Computed values

r2SCAN+rVV10 predicts that the manganese sulfide MnS₂ (space group R-3m, #166) has a cell volume per atom of 18.7 Å³/atom. In experiments on MnS2 (Pa-3), the volume is 18.76 Å³/atom (diffraction). HSE12s predicts that the gadolinium yttrium oxide Gd₃YO (space group Pm-3m, #221) (under 0.5 GPa) has a cell volume per atom of 25.9 Å³/atom. OFR2 gives NbVRh₂Pt₂Zn₂ (space group C222, #21) a cell volume per atom of 14.2 Å³/atom. r2SCAN+D3(BJ) gives LaBiO₂I₂ (space group P4mm, #99) a cell volume per atom of 25.5 Å³/atom.